Crystal & Symmetry & System & Method & Calculated band gap [eV] & observed \\
\hline
TiCs2Cl4Br2 & C2/m & - & vdW-DF2 & 1.6 & - \\
AsNO & Cc & - & GW (G0W0@r²SCAN) & 4.8 & - \\
GaAgGeSeS3 & P1 & in the unit cell of NaGaGeSeS3 & DFT-HSE06 & 2.5 & - \\
Pd7Ir & Fm-3m & - & DFT-HSE06 & 0.0 & - \\
Cd2Zr2Zn & I4/mmm & on the lattice of Mg2Zr2Zn & r²SCAN+rVV10 & 0.0 & - \\
Ruddlesden-Popper Ba2SnO4 & I4/mmm & - & evGW0@r²SCAN & 4.9 & - \\
Cd3BeS4 & I-42m & - & DFT-HSE06 & 2.7 & - \\
TcLiRb2O4 & I-4 & - & DFT-PBEsol & 0.5 & - \\
Ca2SF2 & P-3m1 & - & evGW0@r²SCAN & 5.9 & - \\
Hg2Cd2STe3 & Pmm2 & - & DFT-HSE06 & 0.6 & - \\
Ru2PtNi & Cmmm & +1.6% biaxial strain in the (100) plane & DFT-HSE06 & 0.0 & - \\
ScVO4 & P2/c & -2.4% uniaxial strain along [010] & r²SCAN+D3(BJ)-ATM & 2.2 & unstrained ScVO4 (I41/amd): optical gap = 3.49 eV (77 K, lowest band of the luminescence excitation spectrum) \\
Sr2Lu2Cu2Se3S3 & Cm & +3% uniaxial strain along [010], other dimensions held & HSE03+SOC & 1.9 & - \\
Al3In4P2Sb5 & R3m & - & vdW-DF-cx & 0.0 & - \\
CdSr2O3 & Immm & - & AM05 & 1.9 & - \\
TiAg3NaS4 & P-43m & - & DFT-HSE06 & 2.5 & - \\